First-principles data

compound; space group; system; functional; result; observed
YSi2; P6/mmm; -; DFT (r2SCAN); volume per atom 19.1 Å^3/atom; volume 17.71 Å³/atom (diffraction)
Al3NiHf2; R-3m; (11-23) slab, NM calculation; DFT (r2SCAN); surface formation energy 2.01 J/m^2; -